Calculated properties

With HSE06+SOC, we obtain for holes in Ba<sub>2</sub>TeSe<sub>2</sub> (I4/mmm, No. 139) a max. power factor/τ (T = 300 K) of 23 ×10¹⁰ W/(m K² s), a max. power factor/τ (T = 600 K) of 44 ×10¹⁰ W/(m K² s) and a max. power factor/τ (T = 900 K) of 56 ×10¹⁰ W/(m K² s).
Calculations on Ba3Sc2O5F2 (I4/mmm) with r²SCAN yield a highest phonon frequency ω<sub>max</sub> of 747 1/cm, a highest zone-center longitudinal optical phonon frequency of 747 1/cm, a mean phonon frequency of 259 1/cm, a Debye temperature from the first moment of the phonon density of states of 497 K, a widest phononic band gap of 26 1/cm and a zero-point energy (ZPE) of 48.2 meV per atom.
Calculations on holes in LaBiF6 (Amm2) with r²SCAN+SOC yield a thermopower at 300 K for a doping level of 1e+18 cm⁻³ of 713 μV/K, a thermopower at 300 K for a doping level of 1e+19 cm⁻³ of 515 μV/K, a thermopower at 300 K for a doping level of 1e+20 cm⁻³ of 320 μV/K and a thermopower at 300 K for a doping level of 1e+21 cm⁻³ of 137 μV/K.
With r²SCAN, we obtain for BaCl<sub>2</sub>·H<sub>2</sub>O (Pnma, No. 62) an average vibrational frequency of the barium atoms of 83 1/cm, an average vibrational frequency of the oxygen atoms of 377 1/cm, an average vibrational frequency of the hydrogen atoms of 1623 1/cm and an average vibrational frequency of the chlorine atoms of 132 1/cm.
Calculations on Ga<sub>5</sub>NiLu<sub>3</sub> (P-62m, No. 189) with r²SCAN yield an ω<sub>p</sub> of 3.0 eV, a root mean square electron velocity on the Fermi surface of 0.51 ×10⁶ m/s, an ω<sub>log</sub> of 16 meV, an α²F(ω)/ω-weighted RMS phonon energy of 18 meV, an Eliashberg function moment 2∫ω α²F(ω) dω of 71 meV² and a phonon energy at which the cumulative electron-phonon coupling λ(ω) reaches half its total of 17 meV.
With r²SCAN, we obtain for PdK<sub>2</sub>O<sub>2</sub> (Immm, No. 71) a highest infrared-active longitudinal optical mode frequency of 604 1/cm.
Calculations on Al<sub>7</sub>GaO<sub>12</sub> (R-3, No. 148) (at 300 K) with r²SCAN yield a cubic-to-harmonic force ratio in percent at classical thermal displacements of 11 and a percentage contribution of four-phonon processes to the scattering of heat-carrying phonons of 2.
With r²SCAN, we obtain for CaAl4O7 (C2/c) a per cent change in a-axis length for a unit-cell volume change of 1 per cent of 0.39, a per cent change in b-axis length for a unit-cell volume change of 1 per cent of 0.33 and a relative change in cell parameter c (%) for a relative volume change of 1% of 0.30.
Calculations on Hf<sub>3</sub>K<sub>2</sub>OF<sub>12</sub> (R-3m, No. 166) with r²SCAN yield an rms atomic displacement of potassium per Cartesian direction at 298 K of 0.143 Å, an rms atomic displacement of hafnium per Cartesian direction at 298 K of 0.068 Å, an rms atomic displacement of oxygen per Cartesian direction at 298 K of 0.080 Å and an rms atomic displacement of fluorine per Cartesian direction at 298 K of 0.103 Å.
With r²SCAN, we obtain for CaCu2S2 (P-3m1) (remark: without LO-TO splitting) a highest phonon wavenumber at q = 0 (without LO–TO splitting) of 308 1/cm.
Calculations on Ga<sub>6</sub>Ca<sub>5</sub>O<sub>14</sub> (Cmc2<sub>1</sub>, No. 36) with r²SCAN yield a highest infrared-active longitudinal optical mode frequency of 802 1/cm.
With r²SCAN, we obtain for Ta<sub>2</sub>RuO<sub>7</sub>F (Cmmm, No. 65) (at 300 K) a κ<sub>L</sub>,a of 12 W/m·K, a κ<sub>ph</sub> ∥ b of 14 W/m·K and a lattice part of the thermal conductivity along c of 17 W/m·K.
With r²SCAN+U, we obtain for NaDyNiWO6 (P21) a volume per atom of 11.3 A^3/atom. When it is measured, the volume is 11.36 Å³/atom (300 K, diffraction).
Calculations on ScGa7N8 (Cm) with r²SCAN yield a largest linear electro-optic coefficient of 0.89 pm/V, a largest product of the cubed refractive index and the Pockels coefficient of 11.7 pm/V and a maximum n³r/ε with ε along the applied field of 1.16 pm/V.
Calculations on W3MoSe4S4 (P3m1) with HSE06+SOC yield an undoped a-axis Seebeck coefficient at 600 K of -249 μV/K and an undoped a-axis Seebeck coefficient at 900 K of -206 μV/K.
With r²SCAN and HSE06, we obtain for CrScS<sub>3</sub> (R-3, No. 148) an ε<sub>s</sub> of 16.6.